| Compound | Space group | Case | Theory | Remark | Result | measured |
|---|---|---|---|---|---|---|
| Sc2Nb3Ge3 | Amm2 | - | r²SCAN | - | elongation ratio of the Wulff shape 1.05; flatness of the crystal's equilibrium form 1.06; surface area fraction of the dominant form on the equilibrium crystal shape 25.5 %; weighted surface energy γ̄ (Wulff shape) 1.90 J/m2; formation energy of a 5 nm nanoparticle -0.432 eV/atom; degree of sphericity of the equilibrium crystal habit 0.95 | - |
| La3Pt8Ga3 | Pnnm | - | r2SCAN+rVV10 | - | shear modulus 39 GPa; Young's modulus E 107 GPa | - |
| DyTl | Pm-3m | compare: structure | RPBE | 4f levels left out | V_RPBE 28.43 Å³ per atom; ΔEf (RPBE) -0.287 eV/atom | volume = 26.22 Å³/atom (diffraction) |
| Fe2CoAl8 | C2/m | - | r²SCAN | - | crystal density 4.08 g/cm3; signed distance to the hull of all other phases (positive above) 102 meV atom⁻¹; cohesive energy Ec 4.08 eV/atom; Fermi-level density of states 0.33 per eV per atom | - |
| WSi | P4/nmm | - | r²SCAN | - | ΔEf -0.23 eV/atom | - |
| RbCuPdSe5 | P21/m | - | r²SCAN | - | crystal density 5.21 g/cm3; signed distance to the hull of all other phases (positive above) -15 meV atom⁻¹; cohesive energy Ec 3.18 eV/atom | - |
| Ti7RuO16 | Immm | - | r2SCANh | - | calculated energy gap 1.71 eV | - |
| Nd2Te5 | Cmcm | - | r2SCAN+D4 | - | ΔEf -1.31 eV/atom | - |
| LiNi2P2 | I4/mmm | - | r²SCAN | - | crystal density 4.85 g/cm3; signed distance to the hull of all other phases (positive above) -10 meV atom⁻¹; cohesive energy Ec 4.18 eV/atom; Fermi-level density of states 0.48 per eV per atom | - |
| RbZnP | P63/mmc | (11-28) surface | r²SCAN | - | surface energy σ 0.47 J/m2 | - |
| ZrV5C6 | C2/m | - | r²SCAN | - | magnetization M 0.00 μB/atom | - |
| CeCu3Mn4O12 | Im-3 | (310) surface | r²SCAN | - | surface energy σ 1.44 J/m2 | - |
| Y24Cu7CoO48 | P-1 | - | r2SCAN+U | - | ΔEf -3.14 eV/atom | - |
| Cu8Al15SiO32 | C2/m | - | r2SCAN+U | - | crystal density 4.61 g/cm3; signed distance to the hull of all other phases (positive above) 57 meV atom⁻¹; Fermi-level density of states 0.13 per eV per atom | - |
| BeCdGe2As4 (103) surface | I-4 | - | r2SCAN+rVV10 | may be polar | surface energy σ 0.86 J/m2 | - |
| LaGd7Ga8O24 | Cm | - | r²SCAN | - | crystal density 8.01 g/cm3; signed distance to the hull of all other phases (positive above) 26 meV atom⁻¹; cohesive energy Ec 6.01 eV/atom | - |